Simulation summary

r2SCAN+rVV10 run on sphalerite-type Al0.67Sc0.33N with B occupying 4.17% of the cation sublattice, stress-free, one quasi-random Al30Sc16B2N48 cell (remark: not checked against measurements) finished: a-axis lattice parameter = 4.501 angstrom
DFT (LDA) run on cubic zinc-blende AlN with 8.33% of the cations substituted by Zn and 8.33% by Si, stress-free, one quasi-random Al40Zn4Si4N48 cell (remark: not checked against measurements) finished: a-axis lattice parameter = 4.339 angstrom
DFT (r2SCAN) run on LiRhGa2 in Fm-3m finished: a-axis length = 6.007 angstrom; vs experiment: a = 6 Å (single crystal, 295 K, single-crystal X-ray diffraction)
r2SCAN+rVV10 run on In-substituted rutile TiO2 with interstitial hydrogen (8-f.u. supercell, 1 In_Ti, 1 H_i), lowest arrangement found, stress-free, space group P1, the ideal rutile cell's axes a ≤ b (remark: not checked against measurements) finished: cell length a = 4.584 angstrom, b lattice parameter = 4.708 angstrom, unit cell parameter c = 3.001 angstrom, V/Z = 32.38 Å³, maximum lattice angle deviation from 90° = 1.5 deg
hybrid DFT (HSE06) run on wurtzite GaN alloyed with Li and Ta at 12.5% and 12.5% of the cation sites, respectively, stress-free, one quasi-random Ga36Li6Ta6N48 cell (remark: not checked against measurements) finished: a-axis lattice parameter = 3.256 angstrom, c lattice parameter = 5.103 angstrom
DFT-PBEsol run on layered hexagonal (held flat) AlN with Zn on 6.25% of the cation sites and W on 2.08% of the cation sites, stress-free, one quasi-random Al44Zn3WN48 cell (remark: not checked against measurements) finished: a-axis lattice parameter = 3.310 angstrom, c lattice parameter = 4.195 angstrom
DFT-PBEsol run on rutile TiO2, (001) film clamped to the lattice of RuO2, space group P42/mnm, the ideal rutile cell's axes a ≤ b (remark: not checked against measurements) finished: cell length a = 4.466 angstrom, b lattice parameter = 4.466 angstrom, unit cell parameter c = 2.998 angstrom, V/Z = 29.90 Å³
RPBE run on φ-AgIn2 in I4/mcm finished: a-axis length = 7.107 angstrom, unit-cell parameter c = 5.8153 angstrom; vs experiment: a = 6.869, c = 5.604 Å (tetragonal)